crystal & symmetry & method & result & measured \\
\hline
alpha-PtO$_{2}$ & P$\bar{3}$m1 & HSE06 & calculated VBM–CBM gap 2.9 eV & PtO2 (P-3m1): band gap 1.3 eV (film, optical) \\
ThAu2Sn & Fm-3m & Meep, on r2SCAN & contrast of the reticle's dense line/space pattern 95.0 %; mask-induced best-focus difference between two pitches 7.6 nm & - \\
rhombohedral Zn$_{3}$InGe$_{4}$O$_{12}$ & R3 & r²SCAN & net spin moment 0.0 μB/atom & - \\
monoclinic Ga$_{3}$N$_{2}$O$_{2}$F$_{11}$ & C2/m & r2SCAN+rVV10 & theoretical density 3.54 g/cm^3; energy above the convex hull of competing phases 35 meV per atom; cohesive energy per atom 4.01 eV per atom & - \\